Q: What does HSE06@PBE give for h-BN (space group P6$_{3}$/mmc)?
A: The calculated bandgap is 4.81 eV.
In the lab, it shows a band gap of 6.0 eV (hexagonal, direct).

Q: What does PBE0 give for fergusonite GdNbO$_{4}$ (uniaxial strain ∥ [010]: +1%) (remark: doubtful: the k-points may have missed a band edge, or a crossing of bands)?
A: The calculated bandgap is 5.92 eV.
Experiment gives unstrained GdNbO4 (monoclinic fergusonite, C2/c) a band gap of 4.93 eV (powder, UV-vis diffuse reflectance).

Q: What does rev-vdW-DF2 give for NaHSe (space group P2$_{1}$/m)?
A: The calculated bandgap is 2.41 eV.

Task: estimate the DFT-LDA result for C16H10HgN4O2 (space group P-1).
Answer: calculated bandgap 1.83 eV

Task: estimate the WC result for CrPt$_{5}$ (space group P4/mmm) (biaxially strained by -0.5% in the (001) plane).
Answer: calculated bandgap 0.00 eV

Task: estimate the OFR2 result for ordered In$_{0.5}$Al$_{0.5}$S (space group C2/m).
Answer: calculated bandgap 0.00 eV

Q: What does DFT (PBEsol) give for Li2CdPbO4 (space group P2/m)?
A: The calculated bandgap is 0.60 eV.

Q: What does RS-DDH give for 2H-SiC (space group P6$_{3}$mc) (wurtzite-type initial configuration)?
A: The calculated bandgap is 3.30 eV.
When it is measured, the band gap is 3.2 eV (2H).